TiSnSe4, 2D sheet, +2.4% in-plane biaxial strain / DFT (LDA) / work function φ: 5.99 eV
ordered Ge1.5Si1.5N4 [No. 6] / WC / ΔH_f: -0.78 eV atom⁻¹
Sb4Te3Se3 [Cm] / DFT (LDA) / cell length a: 19.42 Å / lattice constant b: 4.129 Å / unit-cell parameter c: 7.120 Å / volumetric mass density: 6.502 g/cm3 / mean nearest-neighbour (NN) spacing: 2.865 Å / lattice angle β of the conventional cell: 98.06 deg
Au (gold) / rVV10 / B_0: 136 GPa; vs experimental value: bulk modulus = 171 GPa
wolframite nickel tungstate, treated as non-magnetic / SCAN / computed band gap E_g: 0.00 eV; vs experimental value: NiWO4 (wolframite, P2/c): band gap = 2.97 eV
KBiTe2 [No. 166], (0001) plane strained biaxially by -0.8% / DFT (r2SCAN) / computed direct band gap: 1.679 eV
tetragonal tungsten disilicide, (001) plane strained biaxially by -3.6% / WC / volume: 12.7 A^3/atom; vs experimental value: unstrained WSi2 (I4/mmm): volume = 13.48 Å³/atom (diffraction)
NbTi3Si3Ge [No. 6] / PET-OMAD-S (machine-learned potential) / ΔH_f: -0.54 eV atom⁻¹
ordered Ga0.75Al0.25As [No. 25] / DFT-PBEsol / hole conductivity effective mass (directional harmonic mean): 0.112 mₑ
NaVSe2 [No. 166] / MACE-MPA-0 (machine-learned potential) / volume: 21.5 A^3/atom
NiO (nickel oxide) [No. 166] / DFT-PBE / C44: 93.05 GPa / maximum local spin moment: 1.350 Bohr magnetons / Poisson's ratio (Voigt–Reuss–Hill average): 0.328 / aggregate compressional wave velocity V_P: 6.632 km/s / aggregate shear-wave velocity V_S: 3.356 km/s / elastic Debye temperature θ_D: 534.5 K; vs experimental value: ordered moment = 2 μB (rhombohedral, for Ni, neutron diffraction), Poisson's ratio = 0.278 (trigonal, single crystal, 296 K, Hill average from single-crystal constants, ultrasonic pulse), longitudinal speed of sound = 6.58 km/s (trigonal, single crystal, 296 K, Hill average from single-crystal constants, ultrasonic pulse), transverse speed of sound = 3.651 km/s (trigonal, single crystal, 296 K, Hill average from single-crystal constants, ultrasonic pulse), Debye temperature = 571.8 K (trigonal, single crystal, 300 K, from elastic constants, ultrasonic pulse)
hexagonal lanthanum bromide / hybrid DFT (HSE06) / computed band gap E_g: 4.56 eV; vs experimental value: band gap = 5.9 eV
Al6P5As [Cm] / GFN1-xTB (tight binding) (remark: without LO-TO splitting) / highest optical phonon frequency at Γ: 426 cm⁻¹
ordered Ga0.25Al0.75N [No. 215] / DFT (LDA) / ΔH_f: -1.53 eV atom⁻¹
TaCrMoC3 [No. 156], (0001) plane strained biaxially by +1% / DFT-PBE / volume: 10.3 A^3/atom
Cu2InScO4 [C2/m], on the lattice of Cu2InAlO4 / AM05+U / conduction-band effective mass: 0.47 mₑ